orthorhombic Nb₅Al₃ intermetallic (#65) was studied in PET-MAD-S 1.6 (machine-learned potential), where its atomic volume equals 17.1 Å³ per atom.
Within DFT (LDA), rhombohedral hafnium cobalt nickel silicide HfCoNiSi₃ (#160) ((0001) biaxial strain, ε = +1%) is found to have an atomic volume of 14.2 Å³ per atom.
orthorhombic AlIn₃P₂Sb₂ (#25) was studied in DFT-PBEsol, where its atomic volume equals 28.3 Å³ per atom.
rhombohedral AlIn₃P₃Sb (#160) was studied in DFT-PBEsol, where its atomic volume equals 26.1 Å³ per atom.
When unstrained Ag (P63/mmc) is measured, the volume is 18.04 Å³/atom (diffraction). 4H hexagonal silver (ε_[11-20] = -2.4%, uniaxial) was studied in HISS, where its atomic volume equals 17.6 Å³ per atom.
Within DFT-r2SCAN, tetragonal WIr₄Al₅ intermetallic (#123) is found to have an atomic volume of 13.7 Å³ per atom.
hexagonal GeNi₆Si₂ (#189) was studied in SevenNet-0 (machine-learned potential), where its atomic volume equals 11.5 Å³ per atom.
orthorhombic Ge₂Si₄Ta₃ (#21) was studied in DFT-PBEsol, where its atomic volume equals 14.8 Å³ per atom.
triclinic cadmium magnesium zinc telluride Cd₂MgZn₃Te₆ (#1) was studied in PBEsol+D3, where its atomic volume equals 30.5 Å³ per atom.
cubic CaF₆Hf was studied in PET-MAD-S 1.6+D3(BJ) (machine-learned potential), where its atomic volume equals 19.1 Å³ per atom.
In the lab, unstrained PtSn (P63/mmc) shows a volume of 19.78 Å³/atom (diffraction). niggliite (PtSn) ((11-20) biaxial strain, ε = +0.8%) was studied in revTPSS, where its atomic volume equals 20.2 Å³ per atom.
Experiment gives unstrained TiAgF6 (P-1) a volume of 14.10 Å³/atom (diffraction). Within MACE-MPA-0 (machine-learned potential), triclinic titanium silver fluoride TiAgF₆ (#2) ((001) biaxial strain, ε = +1.5%) is found to have an atomic volume of 16.6 Å³ per atom.
hexagonal C₂Nb₄SSn (#187) was studied in MS2, where its atomic volume equals 14.8 Å³ per atom.
Within DFT (LDA), orthorhombic Al₅As₂P₂Sb (#44) is found to have an atomic volume of 22.5 Å³ per atom.
As measured, PtB (P63/mmc) has a volume of 9.91 Å³/atom (diffraction). PtB (I41/amd) was studied in optB88-vdW, where its atomic volume equals 11.3 Å³ per atom.
Within r²SCAN+rVV10, orthorhombic Sr₂Ni₃AuZn₄ intermetallic (#38) is found to have an atomic volume of 18.1 Å³ per atom.